Calculated properties

Formula & Symmetry & Theory & Remark & top zone-centre optical mode [cm⁻¹] & measured \\
\hline
Sc(HCO$_2$)$_3$ & No. 167 & r2SCAN+rVV10 & without LO-TO splitting & 3060 & - \\
FeW$_3$(PO$_4$)$_6$ & No. 1 & r2SCAN+U & without LO-TO splitting & 1288 & - \\
magnesium ruthenium fluoride (MgRuF$_6$) & No. 163 & r²SCAN & without LO-TO splitting & 678 & - \\
K2ZrO3 & Pnma & r²SCAN & without LO-TO splitting & 738 & - \\
dysprosium nickel gallium selenide (Dy$_3$NiGaSe$_7$) & No. 173 & r²SCAN & without LO-TO splitting & 272 & - \\
Ag$_4$MnSb$_2$S$_6$ & No. 14 & r²SCAN & without LO-TO splitting & 342 & - \\
SrMnTi(PO$_4$)$_3$ & No. 9 & r2SCAN+U & without LO-TO splitting & 1194 & - \\
LuTiO3 & Pnma & r2SCAN+U & without LO-TO splitting & 642 & - \\
BaSrYSbO6 & F-43m & r²SCAN & has imaginary modes; without LO-TO splitting & 788 & - \\
Mg3MnO2(BO3)2 & C2/m & r2SCAN+U & without LO-TO splitting & 1449 & - \\
Chevrel-phase SrMo$_6$S$_8$ & - & r²SCAN & without LO-TO splitting & 440 & - \\
MnTaO5 & Pnma & r2SCAN+U & has imaginary modes; without LO-TO splitting & 1055 & - \\
MgNi$_2$AsO$_6$ & No. 1 & r2SCAN+U & without LO-TO splitting & 718 & - \\
gallium chromium fluoride (GaCrF$_6$) & No. 148 & r2SCAN+U & without LO-TO splitting & 656 & - \\
In2Si2O7 & C2/m & r²SCAN & without LO-TO splitting & 1153 & highest zone-centre phonon 1175 cm⁻¹ (infrared spectroscopy) \\
Bi2ScO4F & P4/mmm & r²SCAN & has imaginary modes; without LO-TO splitting & 592 & - \\